r2SCAN+U and HSE06 run on NiSn(PO₄)₂ (P2₁/m) finished: static dielectric constant = 7
r2SCAN+U and HSE06 run on AlW₂MoO₈ (P2/c) finished: static dielectric constant = 18
r2SCAN run on CaWO4 (I41/a) finished: static dielectric constant = 10; vs experiment: static permittivity = 10 (ceramic, microwave frequency)
r2SCAN run on Sc(TeO₃)F (Pnna) finished: static dielectric constant = 12
r2SCAN run on AgBF4 (Pnma) finished: static dielectric constant = 8
PBEsol+U run on Mg₃NiO₄ (Pm3̄m) finished: static dielectric constant = 11
r2SCAN run on Sr₂Sc₂(B₂O₅)(BO₃)₂ (P1̄) finished: static dielectric constant = 11
PBEsol+U run on orthorhombic lanthanum titanium trioxide (Pnma) finished: static dielectric constant = 24; vs experiment: static permittivity = 20 (in the basal plane, dielectric spectroscopy)
r2SCAN and HSE06 run on SrCaCu₂F₈ (I4̄) finished: static dielectric constant = 8
r2SCAN run on K₃PtH₅ (P4/mbm) finished: static dielectric constant = 8
r2SCAN and HSE06 run on Nd3NiAlS7 (P63) finished: static dielectric constant = 15
r2SCAN and r2SCAN+rVV10 run on ZrP₂S₇ (Fddd) finished: static dielectric constant = 8
r2SCAN+U run on Ca₃CoScO₆ (R3̄c) finished: static dielectric constant = 14
r2SCAN run on Mg₂ZnP₂ (P3m1) finished: static dielectric constant = 24
r2SCAN and r2SCAN+rVV10 run on TlYSe₂ (R3̄m) finished: static dielectric constant = 20
r2SCAN run on Sr2CaMoO6 (P21/c) finished: static dielectric constant = 23
r2SCAN and HSE06 run on CuMnGaS₃ (Cm) finished: static dielectric constant = 8
r2SCAN run on AlH3 (Cmcm) finished: static dielectric constant = 8
r2SCAN run on lithium lutetium fluoride (I4₁/a) finished: static dielectric constant = 8
r2SCAN+U and HSE06 run on MnSe3O9 (Cc) finished: static dielectric constant = 8
r2SCAN run on K₃MoO₃(PO₄) (C2/m) finished: static dielectric constant = 8
r2SCAN and HSE06 run on BaAg(SeO3)2 (C2/c) finished: static dielectric constant = 8
r2SCAN+U and PBEsol+U run on Sr6Co3FeO12 (C2) finished: static dielectric constant = 18
r2SCAN run on Th(SO₄)(OH)₂ (Pnma) finished: static dielectric constant = 9